Formula & Symmetry & Functional & Cell volume per atom [Å^3/atom] & lab value \\
\hline
CsRuO3 & No. 187 & r2SCAN & 18.0 & - \\
BaIr2 & No. 227 & r2SCAN & 20.4 & - \\
Lu2Co3Al & R-3m & r2SCAN & 15.7 & - \\
iron monoxide (FeO) & No. 109 & r2SCAN+U & 10.0 & FeO (R-3m): volume = 10.07 Å³/atom (8 K, diffraction) \\
Rb2CoSe2F & No. 164 & r2SCAN+rVV10 & 21.7 & - \\
Hf9Ta3Re2 & No. 194 & r2SCAN & 20.6 & - \\
LuVB4 & No. 65 & PBE & 9.6 & - \\
Rb2NbCl4F2 & No. 12 & r2SCAN+rVV10 & 25.2 & - \\
CsAlTi2O6 & No. 71 & r2SCAN+rVV10 & 13.9 & - \\
anhydrous magnesium chloride (MgCl2) & No. 64 & vdW-DF-cx & 23.1 & MgCl2 (P-3m1): volume = 22.68 Å³/atom (diffraction) \\
Ba2SrMoO6 & No. 14 & r2SCANh & 15.7 & - \\
MnNi2Cu & No. 123 & PBE & 11.7 & - \\